Calculated properties

Crystal; Space group; System; measured; Theory; Remark; Result
Ti₂CN; R3̄m, #166; O_C, dopant: O, 14.3%; -; PBE; -; density of states within about 0.4 eV of the Fermi energy 0.325 states/eV per atom
SnSi₅C₆; P3m1, #156; Al_Sn, 1 of 4 replaced; -; PBEsol; -; "unit-cell parameter a 3.135 Å; unit cell dimension c 15.55 Å; average distance from the impurity site to the 4 nearest atoms 1.967 Å; change in average atomic volume -1.603 %"
Si₄GeC₃; P4̄3m, #215; neutral Si_Ge, 32-atom supercell, referenced to the pure elements; -; LDA; doubtful: it includes the strain energy of another functional's geometry; energy of formation -0.22 eV
CoNiSi2; P21; (001) surface, 8.9 Å film; -; revPBE; -; work function φ 4.44 eV
CoRe₃; -; (101̄0)-oriented slab, ≈9 Å thick, Re → Mo substitution at the outermost Re sites; -; WC; -; work function φ 4.00 eV
ordered HgSe₀.₅Te₀.₅; R3m, #160; (112̄0) facet, d_slab = 9.1 Å; -; HSE03; -; calculated bandgap energy 1.13 eV
cubic TiSrO₃; Pm3̄m, #221; neutral V_O, 40-atom supercell, referenced to the pure elements; -; PBEsol; doubtful: it includes the strain energy of another functional's geometry; energy of formation 5.31 eV
zinc-blende GaN; F4̄3m, #216; neutral V_Ga, gallium-rich, 32 atoms/cell; -; PBE; -; energy of formation 6.89 eV
ordered Hg₀.₂Mg₀.₈S; Cm, #8; P_S (site 2 of 5), 1 of 15 replaced; -; LAK; doubtful: the moment doesn't fit the electron count, so bands are partly filled on this k-mesh; "total spin magnetic moment of the cell 0.556 Bohr magnetons; maximum local spin moment 0.112 Bohr magnetons"
2H-SnS₂; -; free-standing 2D crystal, 1 ML; SnS2 (P-3m1): electron affinity 4.24 eV; HSEsol; -; electron affinity 5.02 eV
SnGe₂Sb₂Te₆; Cm, #8; Cu_Ge (site 1 of 2), 1 of 6 replaced; -; LDA; -; density of states within about 0.4 eV of the Fermi energy 0.190 states/eV per atom
Sb₅As₃; R3m, #160; -; -; SevenNet-l3i5 (machine-learned potential); -; "G_VRH 16.43 GPa; polycrystalline Young's modulus (Hill) 42.33 GPa; largest normal-mode wavenumber at the simulation cell's Brillouin-zone center 188.8 cm⁻¹; enthalpy of mixing ΔH_mix with respect to pure R3̄m antimony and R3̄m arsenic 4.944 meV/atom"
In₂EuAs₂; P6₃/mmc, #194; neutral Inᵢ, 30-atom supercell, referenced to the pure elements; -; PET-OMat-S (machine-learned potential); -; energy of formation 1.63 eV
Bi₂MnSe₄; P1̄, #2; -; Bi2MnSe4 (C2/m): ordered moment 3.45 μB (single crystal, for Mn, 4.2 K, single-crystal neutron diffraction); PBEsol; not the ground state; maximum local spin moment 4.137 Bohr magnetons
RbK₂Cl₃; I4/mmm, #139; (110) facet, d_slab = 9.5 Å; -; PBEsol; -; calculated bandgap energy 4.90 eV
1T-PtSe2; P-3m1; neutral Pt interstitial, under -1.5% of biaxial strain in the (0001) plane, 27-atom cell, Pt-rich; -; PBE+D3(BJ); -; energy of formation 2.30 eV